Compound; Symmetry; System; Functional; Result; lab value
Be6P2SSi; No. 115; -; r2SCAN+rVV10; "shear modulus 79 GPa; Young's modulus 186 GPa"; -
CrO5Ru; No. 2; -; r2SCAN+rVV10; "largest atomic moment 1.84 μB; magnetisation 0.14 T; size of the spin polarisation at Fermi level 98 %"; -
Mo4Ir5Ge; C2/m; -; DFT-r2SCAN; formation energy -0.30 eV per atom; -
FO3SnV; No. 14; -; r2SCAN+rVV10; formation energy -2.46 eV per atom; -
Ca6Mg3N2Sb2Si; No. 164; -; r2SCAN+rVV10; "density 3.32 g/cm³; energy above competing phases 162 meV/atom; cohesive energy 3.61 eV/atom"; -
Ta4MnC5; R-3m; -; DFT-r2SCAN; magnetic moment 0.24 μB per atom; -
CoMnN2Sr; No. 7; -; DFT-r2SCAN; magnetic moment 0.00 μB per atom; -
Mg2O4Si; No. 51; -; DFT-r2SCAN; volume 9.5 Å³ per atom; Mg2O4Si (Pnma): volume = 10.34 Å³/atom (diffraction)
BaZnW2Te6; Cmcm; -; DFT-r2SCAN; "density 6.79 g/cm³; energy above competing phases 265 meV/atom; cohesive energy 3.65 eV/atom; states at Fermi level 0.42 per eV per atom"; -
O4SiZn2; No. 70; (111) surface; DFT-r2SCAN; ionization energy 6.09 eV; -
Cl6Cs2HgMn; No. 139; -; DFT-HSE06; "largest atomic moment 4.45 μB; magnetisation 0.00 T; lead of parallel spins over the best other order -10 meV per magnetic atom"; -
Cl4OV2; No. 131; -; r2SCAN+U+rVV10; "density 2.79 g/cm³; energy above competing phases 27 meV/atom"; -